Simulation summary

crystal; space group; case; theory; remark; result; experimental value
I1 Sb1 Se1; Pnma, #62; -; RPBE; "it relaxed far from the starting structure; the highest of several in any direction"; ωLO(Γ) 228 cm⁻¹; -
Cl2 Mo1 O1; C2/m, #12; -; PBE0; -; average volume per atom 22.3 Å3/atom; -
α-Co2SiO4; -; -; AM05; -; spin moment per Co atom 2.39 μ_B; ordered moment = 3.37 μB (olivine, single crystal, for Co, 2.5 K, Co2 site (x,1/4,z), total moment, single-crystal neutron diffraction)
Ba1 Mn2 P2; I4/mmm, #139; -; PBE; -; ΔEf -0.80 eV atom⁻¹; -
galena (PbS); Fm-3m, #225; -; rev-vdW-DF2; without LO-TO splitting; highest phonon wavenumber at q = 0 (without LO–TO splitting) 66 cm⁻¹; highest zone-centre phonon = 65 cm⁻¹ (at 300 K)
bytízite (Cu3SbSe3); -; structure from r2SCAN relaxation; HLE17; -; calculated smallest valence-to-conduction band separation at the same k-point 1.08 eV; -
Al20 La1 Ti2; Fd-3m, #227; -; r²SCAN0; -; average volume per atom 17.0 Å3/atom; volume = 17.52 Å³/atom (298 K, diffraction)
1T-CrTe2; -; -; HSE06+D3; D3 may have made this false; "lattice constant a 3.782 angstrom; cell parameter along the c axis 5.778 angstrom"; a = 3.788, c = 6.103 Å (powder X-ray diffraction)
C15 RbBi2; -; -; AM05; -; lattice constant a 9.532 angstrom; a = 9.609 Å (C15)
LuMnO3; P63cm; -; LDA; -; average volume per atom 11.2 Å3/atom; volume = 11.96 Å³/atom (293 K, diffraction)
BaZnOS; Cmcm; -; r²SCAN0; -; "lattice constant a 3.953 angstrom; lattice parameter b 12.856 angstrom; cell parameter along the c axis 6.106 angstrom"; a = 3.962, b = 12.854, c = 6.117 Å (240 K, diffraction, on the paper's own axes)
calomel (HgCl); -; -; PET-OMATPES (a learned potential that was trained on r²SCAN), at its own relaxed structure and not DFT's; -; ΔEf -0.68 eV atom⁻¹; formation enthalpy = -265.4 kJ/mol for Hg2Cl2 (298 K)
Li1 N1 O3; R-3c, #167; -; r2SCAN; -; ΔEf -1.03 eV atom⁻¹; formation enthalpy = -481.58 kJ/mol (298 K)
Mn1 O4 Pb2; P-421c, #114; lattice parameters and atomic positions from r2SCAN+U; r²SCAN+DMFT on the frontier bands at 600 K, paramagnetic; -; calculated band-gap energy 3.30 eV; -
Cu1 Ge1 La3 Se7; P63, #173; -; optB88-vdW; -; ΔEf -1.47 eV atom⁻¹; -
Al1 N3 Ti4; P63/mmc, #194; -; optB86b-vdW; -; "lattice constant a 2.977 angstrom; cell parameter along the c axis 23.363 angstrom"; a = 2.98, c = 23.37 Å (MAX phase)
Pd2MnSn; Fm-3m; -; PET-OMATPES (a learned potential that was trained on r²SCAN), at its own relaxed structure and not DFT's; -; ΔEf -0.57 eV atom⁻¹; -
Mo2N; I41/amd; -; revPBE; -; "lattice constant a 4.266 angstrom; cell parameter along the c axis 8.061 angstrom"; a = 4.21, c = 8.06 Å (tetragonal)
Cu2 La1; P6/mmm, #191; -; r²SCAN+D4; -; ΔEf -0.16 eV atom⁻¹; -
diopside (CaMgSi2O6); C2/c, #15; -; RPBE; -; "elastic modulus C33 238 GPa; elastic modulus C44 68.4 GPa; elastic modulus C66 53.0 GPa"; -
B6 Eu1; Pm-3m, #221; -; B3LYP; -; "elastic modulus C33 427 GPa; elastic modulus C44 75.3 GPa; elastic modulus C66 75.3 GPa"; C44 = 60 GPa (single crystal, 200 K, ultrasonic)
O1 U1; Fm-3m, #225; lattice parameters and atomic positions from r2SCAN+U; HSE06; -; calculated band-gap energy 0.00 eV; -
rocksalt KF; -; structure from r2SCAN with the rVV10 vdW correction; r2SCAN; -; clamped-ion dielectric permittivity ε(∞) 1.95; electronic permittivity = 1.85
In1 O4 V1; Cmcm, #63; -; HSE06; -; "orientation-averaged shear modulus G 46.3 GPa; E (polycrystalline average) 119 GPa; isotropic transverse contraction ratio 0.281; elastic modulus C11 219 GPa; elastic modulus C12 71.6 GPa; elastic modulus C13 76.7 GPa"; -
rock-salt ThC; Fm-3m; -; r²SCANh; -; average volume per atom 19.3 Å3/atom; -
B1 Fe1 O4 Pb1; Pnma, #62; -; optB88-vdW; in its own antiferromagnetic order; total magnetic moment per atom 0.00 μ_B/atom; -
CsCl-type ScPt; -; -; PET-MAD (a learned potential that was trained on r²SCAN), at its own relaxed structure and not DFT's; -; average volume per atom 17.6 Å3/atom; volume = 17.45 Å³/atom (diffraction)
3C-SiC; F-43m; -; r²SCAN+D4; -; "elastic modulus C33 416 GPa; elastic modulus C44 264 GPa; elastic modulus C66 264 GPa"; C44 = 252 GPa (β (zincblende))
Cu3 K1 S2; C2/m, #12; -; AM05; -; "lattice constant a 14.382 angstrom; lattice parameter b 3.831 angstrom; cell parameter along the c axis 8.231 angstrom; β 113.04 deg"; a = 14.773, b = 3.946, c = 8.182 Å (single crystal, X-ray diffraction, on the paper's own axes)
C1 Cr2 Ga1; P63/mmc, #194; -; HSE06; -; average volume per atom 12.5 Å3/atom; -
spinel ZnGa2O4; Fd-3m, #227; r2SCAN-D4 optimized structure; r2SCAN; of the electrons alone, at long wavelengths; "refractive index n 1.96; refractive index anisotropy (Δn) 0.000"; refractive index = 2.074 (spinel, single crystal, at 300 nm, ellipsometry)
rocksalt NbN; -; -; PBE0; -; bulk modulus B 348 GPa; bulk modulus = 292 GPa (single crystal, from measured single-crystal elastic constants)